formula, symmetry, case, measured, theory, remark, CBM depth below vacuum [eV]
SrBiSbO6, P312, "(11-20) surface, 5.4 Å film", -, HSE06@PBE, -, 4.94
CdHg2Te3, -, "(010) film, about 14 Å thick ({110} on the underlying cubic axes)", -, RPBE, -, 4.26
HfSn3Se8, -, sheet, -, DFT (PBE), -, 5.65
α-PtO2, P6_3mc, "two-dimensional crystal, 1L", -, PBE0@PBE, -, 4.63
Al3P2As, Pmn21, "(100) surface, 5.9 Å film", -, DFT (LDA), -, 5.28
HfSSe, P3m1, "two-dimensional crystal, 1L", -, HSE06@PBE, -, 4.64
CuGaBr4, P2/m, "two-dimensional crystal, 1L", -, DFT (LDA), -, 5.03
BiAlS3, P3m1, "two-dimensional crystal, 1L", -, DFT (LDA), doubtful, 3.78
orthorhombic GeSe, -, "two-dimensional crystal, N = 4 layers", GeSe (Pnma): electron affinity = 4.27 eV (ionisation energy less the band gap), rVV10, -, 3.85
CuPt-ordered InAlP2(11-20) surface, -, 4.0 Å thick, -, DFT (PBE), -, 3.66
ZrSiO4(110) surface, I4_1/amd, 4.7 Å thick, -, DFT (PBEsol), -, 3.83
SnBeS2, Cm, "two-dimensional crystal, 1L", -, PBE+D3, doubtful, 4.12
SrCaSbI(110) surface, P4/mmm, 9.9 Å thick, -, HSE06+D4, -, 2.81
GaTe, R3m, "two-dimensional crystal, N = 4 layers", -, HSE06@PBE, doubtful, 3.98
monoclinic ZrO2, P21/c, "(010) surface, 7.8 Å film", ZrO2 (phase not stated): electron affinity = 2.07 eV, DFT (PBEsol), -, 1.53
Sn2GeSi, R3m, "(11-20) surface, 4.3 Å film, hydrogen-capped", -, HSEsol, -, 2.99